formula, symmetry, system, functional, remark, highest optical phonon frequency at Γ [1/cm], lab value
Pt2GeSi, Pmma, -, PET-OMat-S (machine-learned potential), without LO-TO splitting, 331, -
rutile titania, P42/mnm, -1.2% (001) biaxial strain, GGA-PBEsol, without LO-TO splitting, 816, "unstrained TiO2 (rutile, P42/mnm): highest zone-centre phonon 826 cm⁻¹ (B2g, highest Raman-active mode)"
Co12ZnAl3, P4/mmm, -, PET-OMat-S (machine-learned potential), without LO-TO splitting, 342, -
ordered AlTe0.5Se0.25S0.25, P3m1, -, DFT-LDA, without LO-TO splitting, 454, -
GeSb2S2Te2, R3m, "+3% biaxial strain in the (0001) plane, other dimensions held", rVV10, without LO-TO splitting, 204, -
Al3P2As, P3m1, -, PBE+D3, without LO-TO splitting, 438, -
Cd6S5Se, P-4m2, -, PBE+D3(BJ), without LO-TO splitting, 290, -
YGaAlN3, P3m1, -, GGA-PBEsol, without LO-TO splitting, 751, -
Al3Sb2Bi, I-4m2, -, PET-OMat-S (machine-learned potential), without LO-TO splitting, 318, -
PbSnGe2, R3m, -, GGA-PBE, without LO-TO splitting, 203, -
hexagonal WSi2, P6222, -, GGA-PBE, without LO-TO splitting, 408, "WSi2 (I4/mmm): highest zone-centre phonon 450 cm⁻¹ (film, Raman scattering)"
KAgBr2, P-3m1, +1.5% biaxial strain in the (0001) plane, PBE+D3(BJ), without LO-TO splitting, 151, -
ScPb2TaSe6, Fm-3m, -, SevenNet-l3i5 (machine-learned potential), without LO-TO splitting, 282, -
ordered Cs0.5K0.5Cl, R-3m, under 4 GPa, GGA-PBEsol, without LO-TO splitting, 181, -
TiTa2Al9, Fmmm, +1% (001) biaxial strain, GGA-PBEsol, without LO-TO splitting, 366, -
ordered Zr0.25Ti0.75O2, Cmmm, shear strain of +3% between the [100] and [010] directions, GFN1-xTB (tight binding), without LO-TO splitting, 682, -
SrHg, Pm-3m, -, MACE-MPA-0 (machine-learned potential), without LO-TO splitting, 76, -
PbZnSSe, P3m1, -, GGA-PBEsol, without LO-TO splitting, 301, -
Pt2Al3, P-3m1, -, GGA-PBEsol, without LO-TO splitting, 358, -
RuMg, P4/mmm, -, WC, without LO-TO splitting, 306, -
rutile-type zirconium dioxide, P42/mnm, +2.4% (001) biaxial strain, GGA-PBE, without LO-TO splitting, 711, "unstrained ZrO2 (monoclinic, P21/c): highest zone-centre phonon 753 cm⁻¹ (powder, Raman spectroscopy)"
ZnAsS, Pnma, -, PET-OMat-S (machine-learned potential), without LO-TO splitting, 298, -
ordered MoZr0.5Ti0.5N2, Pmm2, -, PET-OMat-S (machine-learned potential), without LO-TO splitting, 615, -
AlH3, R-3c, -0.8% biaxial strain in the (0001) plane, MACE-MPA-0 (machine-learned potential), without LO-TO splitting, 1945, -